Benchmark for Cu3VSe4 (P-43m)

Lattice thermal conductivity at 300 K. Calculations give 5.4 W/(m K) with Boltzmann equation in the hybrid HSE06, by the Boltzmann equation in HSE06, 7.1 W/(m K) with DFT (r2SCAN), 7.307 W/(m K) with PET-OMAD-S (machine-learned potential), 7.328 W/(m K) with DFT (PBEsol), 7.08 W/(m K) with Boltzmann equation in r²SCAN and 7.8 W/(m K) with Boltzmann equation in r²SCAN+rVV10. In the lab it is 4.27 W/(m K) (thermal conductivity, 295 K, laser flash) and 7.07 W/(m K) (thermal conductivity, polycrystal, 99% dense, 323 K, less the electrons' part, laser flash with Dulong-Petit heat capacity).

Lattice constant a. Calculations give 5.648 Å with DFT (PBE), 5.585 Å with DFT (r2SCAN) and 5.518 Å with DFT (PBEsol). Experiment gives 5.569 Å (powder), 5.564 Å (X-ray diffraction) and 5.571 Å (295 K, combined Rietveld refinement of X-ray and neutron powder diffraction).